Computed values

1. Cs2KCo3Se6 [No. 12]: DD-RSH-CAM calculated energy gap 2.01 eV
2. TiTaMoRu [No. 99]: HSE06 calculated energy gap 0.00 eV
3. CoNiCuIn [Pmmm]: optB86b-vdW calculated energy gap 0.00 eV
4. MoWO4Cl4 [Pm]: DD-r²SCANH+SOC calculated energy gap 4.34 eV
5. SnGe4O9 [No. 5]: r2SCAN calculated energy gap 3.84 eV
6. AuInGa2 [No. 123]: HSE06 calculated energy gap 0.00 eV
7. Ta2W2Ag [No. 139]: HSE06 calculated energy gap 0.00 eV
8. Li2ZnGeS4 [No. 121]: LDA calculated energy gap 2.05 eV; vs measured: Li2ZnGeS4 (β, monoclinic, Pc): band gap = 3.49 eV
9. ScCuS2 [P3m1]: SOGGA calculated energy gap 0.80 eV; vs measured: band gap = 2.05 eV (powder, diffuse reflection spectroscopy)
10. V2Tl [I4/mmm], on the lattice of Nb2Tl: PBEsol calculated energy gap 0.00 eV
11. 1T-PdSe2 [P-3m1]: HSE12 calculated energy gap 0.00 eV; vs measured: PdSe2 (distorted pyrite-type orthorhombic, Pbca): band gap = 0.4 eV
12. In5SnSb3Te [P1], -3.6% uniaxial strain along [010]: HSEsol (remark: doubtful: the gap is so narrow that the bands may be crossed or inverted) calculated energy gap 0.13 eV